First-principles data

ScInTe2 (R-3m, no. 166); GGA-PBEsol; minimum optical phonon frequency ω_min at the Γ point (imaginary modes negative) 59.98 cm^-1
C8H14O4 (P1, no. 1), at 1.5 GPa; SOGGA11 (remark: doubtful); directionally averaged hole effective mass (harmonic mean) 4.791 mₑ
Na2CaGe (Fm-3m, no. 225); r²SCAN; directionally averaged hole effective mass (harmonic mean) 0.093 mₑ; elastic stiffness c11 28.24 GPa; elastic stiffness c12 28.38 GPa; elastic stiffness c44 35.38 GPa
K2TaBr6 (Fm-3m); PET-MAD-S 1.6 (machine-learned potential); bulk modulus B 15 GPa
BaNiO3 (P63mc), +2% biaxial strain in the (10-10) plane, other dimensions held; HSE06; calculated minimum direct band gap 3.179 eV
FePt2Ni (P4/mmm, no. 123), +1% uniaxial strain along [100]; GGA-PBEsol; volume 13.2 Å3/atom
β-NiMn, -2% uniaxial strain along [001]; HSE06; volume 12.9 Å3/atom; vs measured: unstrained NiMn (Pm-3m): volume = 13.23 Å³/atom (diffraction)
YWF6 (Fm-3m, no. 225); mBEEF; volume 18.7 Å3/atom